DFT results

Crystal; Space group; Case; Theory; Result; measured
Pb16MnTi15O48; Fm-3m; -; r2SCANh; formation enthalpy -2.47 eV/atom; -
alpha-BaZn2As2 (001); Pnma; -; r²SCAN; ionisation energy 3.15 eV; -
La8Ge5Bi; I-4; -; r²SCAN; formation enthalpy -0.99 eV/atom; -
spinel CdGa2O4; -; -; r²SCAN; net spin moment 0.00 μB/atom; -
GdMnB4; Pbam; -; r²SCAN; formation enthalpy -0.61 eV/atom; -
K3Tl(TeO3)2; P3; -; r2SCAN+rVV10; net spin moment 0.00 μB/atom; -
Sn2Te3; R-3m; -; r2SCAN+rVV10; cell volume per atom 31.8 Å^3/atom; -
Ba4MgSi2N6; Fddd; -; a search for surface states (r2SCAN); "calculated energy depth to which empty surface states extend into the bandgap 0.87 eV; calculated extension of filled surface states into the gap from the valence band edge 0.00 eV; calculated combined extension of occupied and unoccupied surface states into the gap 0.87 eV"; -
LaSn2; Cmmm; compare: mixture; LDA against the same mixture relaxed again; LDA decomposition energy (compound minus competing-phase mixture) 17 meV atom⁻¹; -
LaAgOTe; P4/nmm; -; r2SCAN+rVV10; bulk modulus B 71 GPa; -
HgCd3Se4; P-4m2; -; r2SCAN+rVV10; "elongation of the Wulff shape 1; ECS flatness 1.69; surface area fraction of the dominant form on the equilibrium crystal shape 38 %; weighted surface energy of the Wulff shape 0.363 J m-2; formation energy ΔEf for a 5 nm crystallite -0.509 eV/atom; particle sphericity from the Wulff construction 0.85"; -
Y2BiO2; I4/mmm; -; r2SCAN+rVV10; cell volume per atom 19.9 Å^3/atom; -
Sc3ZrO (110); Cm; -; r2SCAN+rVV10; surface energy γ 1.66 J m-2; -
AuCu3-type ScIn3 (111); -; -; RPBE; adsorption energy of atomic nitrogen at the GGA-RPBE level 0.31 eV; -
Ba5In4Bi5; P4nc; -; r²SCAN; "density 6.98 g/cc; energy above the convex hull of competing phases 18 meV atom⁻¹; E_coh per atom 3.07 eV/atom; D(EF) 0.60 per eV per atom"; -
AlWO4; C2/m; -; r²SCAN; "self-trapped electron level depth 1.05 eV; self-trapping energy EST for electrons 0.41 eV"; -
Ag2MgSiS4; Pc; -; HSE06; formation enthalpy -0.78 eV/atom; -
TaMo2O8; Cm; -; r2SCAN+U; OH* binding free energy ΔG_OH 0.23 eV; -
Hg2MnBr6; P-31m; -; r2SCAN+rVV10; net spin moment 0.00 μB/atom; -
Mg32TaNb15O72; P3; -; HSE06; calculated E_gap with SO coupling 5.27 eV; -
Ag16ScAl7B8O32; I-4; -; HSE06; cell volume per atom 11.1 Å^3/atom; -
Mn2VGa; Fm-3m; -; r²SCAN; "maximum magnetic moment on an individual atom 3.38 μB; volume magnetization μ0M 0.93 T; abs(P(EF)) 5 %"; ordered moment = 1.28 μB (for Mn, with roughly 8% anti-site disorder, at 6 K, by neutron diffraction), saturation moment per atom = 0.47 μB (polycrystal, 5 K, magnetometry)
Lu(SeO3)Cl; Pnma; -; an estimate of Ce³⁺'s light (r2SCAN+U ΔSCF and a learned potential's force constants, scaled to measurement); estimated Ce³⁺ 5d→4f emission energy 3.43 eV; -
Pd3Te2; Cmcm; (130) surface, slab: large; RPBE; energy of adsorption of OOH (GGA-RPBE) 4.44 eV; -